[DFT-r2SCAN] TiCoSi in P-62m, -0.5% biaxial strain in the (0001) plane: cell volume per atom = 13 A^3/atom
[DFT-PBE] ordered In0.5Ga0.5N in P6_3mc: cell volume per atom = 13 A^3/atom
[PET-OMat-S+D3(BJ) (machine-learned potential)] BiSb3Se2Te4 in R3m: cell volume per atom = 30 A^3/atom
[DFT (LDA)] Pd2SnGe in Pmn21, -2% uniaxial strain along [100]: cell volume per atom = 17 A^3/atom
[MACE-MPA-0 (machine-learned potential)] NbZr2CN2 in I4mm: cell volume per atom = 12 A^3/atom
[PET-MAD-S 1.6 (machine-learned potential)] Cu3TaAs2I2 in Cmm2: cell volume per atom = 25 A^3/atom
[PBE+D3(BJ)] LiSbBr4 in R-3m: cell volume per atom = 26 A^3/atom
[PBE+D3(BJ)] TiSSe in R3m: cell volume per atom = 19 A^3/atom
[DFT-r2SCAN] LaY2LuO6 in P3m1: cell volume per atom = 14 A^3/atom
[vdW-DF-cx] CaInNH2 in P-6m2, at 1 GPa: cell volume per atom = 19 A^3/atom
[DFT-PBE] GeZrO4 in P2_1/m: cell volume per atom = 12 A^3/atom; vs measured: GeZrO4 (I41/a): volume 10.41 Å³/atom (diffraction)
[DFT-PBE] Cd2AsBr in P3m1, +0.5% biaxial strain in the (0001) plane: cell volume per atom = 33 A^3/atom
[MACE-MPA-0 (machine-learned potential)] KLiO in P6_3/mmc: cell volume per atom = 14 A^3/atom
[DFT-PBEsol] TlIn3P4 in P3m1: cell volume per atom = 26 A^3/atom
[GFN1-xTB (tight binding)] ordered Si0.5Ge0.5 in P3m1, +2.4% biaxial strain in the (0001) plane: cell volume per atom = 24 A^3/atom
[PET-OMAD-S (machine-learned potential)] ordered BiTa0.5Nb0.5O4 in Pm, -1.5% uniaxial strain along [100]: cell volume per atom = 14 A^3/atom
[rigid-ion Morse (force field)] periclase (magnesia), -2.4% uniaxial strain along [111]: cell volume per atom = 9 A^3/atom; vs measured: unstrained MgO (Fm-3m): volume 9.35 Å³/atom (300 K, diffraction)
[DFT-PBEsol] strontium stannate in Imma, -4.5% biaxial strain in the (001) plane: cell volume per atom = 13 A^3/atom; vs measured: unstrained SrSnO3 (Pnma): volume 13.13 Å³/atom (diffraction)
[PET-OMat-S (machine-learned potential)] Li2MgMnPd4 in R-3m, -3.6% biaxial strain in the (0001) plane: cell volume per atom = 14 A^3/atom
[Tersoff (force field)] hexagonal-diamond Ge in P63/mmc: cell volume per atom = 23 A^3/atom; vs measured: Ge (Fd-3m): volume 22.63 Å³/atom (diffraction)
[MACE-MPA-0 (machine-learned potential)] MnPtNi6 in P4/mmm: cell volume per atom = 12 A^3/atom
[MACE-MPA-0 (machine-learned potential)] Sr2ZrRuO6 in I4/m, -2% biaxial strain in the (001) plane: cell volume per atom = 13 A^3/atom
[PET-OMat-S (machine-learned potential)] ordered NiSi0.75Ge0.25 in Pm, -2.25% biaxial strain in the (001) plane: cell volume per atom = 12 A^3/atom
[PET-OMAD-S (machine-learned potential)] TaMoN2 in P3m1, -1% uniaxial strain along [0001]: cell volume per atom = 10 A^3/atom